WC run on LiPd2Ge (Fm-3m, No. 225), using the LiPd2Sn cell parameters finished: calculated band gap = 0.0 eV; vs experimental value: unstrained LiPd2Ge (Fm-3m): band gap 0 eV (a metal, no gap)
GW (G0W0 from PBE) run on ordered Sc0.5Al0.5N (P3m1, No. 156), (0001) biaxial strain, ε_∥ = +2.4%, ε_⊥ = 0 finished: calculated band gap = 4.0 eV